Computed values

compound & space group & case & method & calculated bandgap [eV] & experimental value \\
\hline
cubic Hg3P2 & Ia-3 & - & r2SCAN+D4+SOC & 0.00 & - \\
rhombohedral ordered NaCl0.8Br0.2 & R-3m & - & PBEsol & 4.14 & - \\
hexagonal AlBN2 & P-6m2 & at a pressure of 3 GPa & GW (G0W0@PBE) & 3.21 & - \\
monoclinic ordered W0.5Mo0.5S1.75Se0.25 & Pm & under biaxial strain of -1.5% in the (001) plane & r²SCAN & 0.95 & - \\
trigonal Sc2CS & P3m1 & - & GW (G0W0@PBE) & 2.07 & - \\
trigonal ordered Cd0.5Mg0.5S0.5Se0.5 & P3m1 & +0.5% uniaxial deformation along [1-100] & LDA & 1.26 & - \\
CuPt-ordered InAs0.5Sb0.5 & R3m & - & r²SCAN & 0.00 & InAs0.5Sb0.5 (alloy, zinc blende, F-43m): band gap = 0.11 eV (film, 5 K, magneto-infrared transmission) \\
wurtzite ZnS & P6_3mc & under biaxial strain of -1.6% in the (0001) plane & revPBE & 2.39 & unstrained ZnS (2H, P63mc): band gap = 3.91 eV (2 K, gap at Gamma) \\
tetragonal PtCo2Al6 & P4/mmm & - & PW91 & 0.00 & - \\
tetragonal ordered Ge0.125Si0.875 & P-4m2 & - & HSE06@PBE & 1.08 & - \\
GeSi2O6 & C2 & +1% biaxial strain in the (001) plane, other dimensions held & HSE06 & 6.75 & - \\
2H-ScCuO2 & - & - & B3LYP & 4.08 & ScCuO2 (phase not stated): band gap = 3.5 eV \\
AgInI2 & I4/mcm & +1% biaxial strain in the (110) plane & HSE06@PBE & 1.36 & - \\
Ga3BSb4 & P3m1 & - & PBEsol & 0.00 & - \\
tetragonal CaO2 & I4/mmm & - & TPSS & 3.24 & - \\
monoclinic ZrPtS2Se2 & P2/m & - & GW (G0W0@PBE) & 0.99 & - \\
Hf2TiVO8 & P2 & - & r²SCAN & 0.36 & - \\
monoclinic SnSi2O6 & C2 & +1% uniaxial deformation along [100] & PBE0@PBE & 5.82 & - \\
tetragonal SnZnSe2 & P4/mmm & - & LDA & 0.00 & - \\
Ga2AsI & P3m1 & on the lattice of Ga2PI & r²SCAN & 0.00 & - \\
Pb2ScTaO6 & P4/mmm & at 8 GPa & HSE06 & 3.05 & - \\
3C-SiC & - & under biaxial strain of -3% in the (110) plane & PBEsol0 & 2.48 & unstrained SiC (beta, F-43m): band gap = 2.4 eV \\
triclinic ordered Hf0.5Zr0.5S2 & P-1 & - & HSE06 & 1.58 & - \\
rhombohedral CdHgAsI & R3m & under biaxial strain of -3% in the (0001) plane & r2SCAN+rVV10 & 0.00 & - \\
rhombohedral Mg2TiSiO6 & R3 & - & r2SCAN0 & 6.15 & - \\
monoclinic ordered In0.25Ga0.75N & Pm & - & HSE06@PBE & 1.90 & In0.25Ga0.75N (alloy, wurtzite, P63mc): band gap = 2.71 eV (film, spectroscopic ellipsometry) \\
hexagonal ordered Rb0.5Li0.5Se & P6_3/mmc & - & HSE06@PBE & 1.80 & - \\
monoclinic HfTaNbN3 & Cm & shear strain of +3.38% between the [001] and [010] directions & PBE & 0.00 & - \\
trigonal Se & - & shear strain of +4.5% between the [1-100] and [0001] directions & HSE06 & 0.99 & unstrained Se (hexagonal selenium, P3121): band gap = 1.8 eV (quoted experimental value) \\
Y3AlO6 & Cm & +2.4% biaxial strain in the (001) plane, other dimensions held & PBEsol & 3.58 & - \\
WSSe & - & sheet & HSE06@PBE & 2.37 & - \\
trigonal Mg2AsI & P3m1 & under biaxial strain of -2.25% in the (10-10) plane & PBE & 1.54 & - \\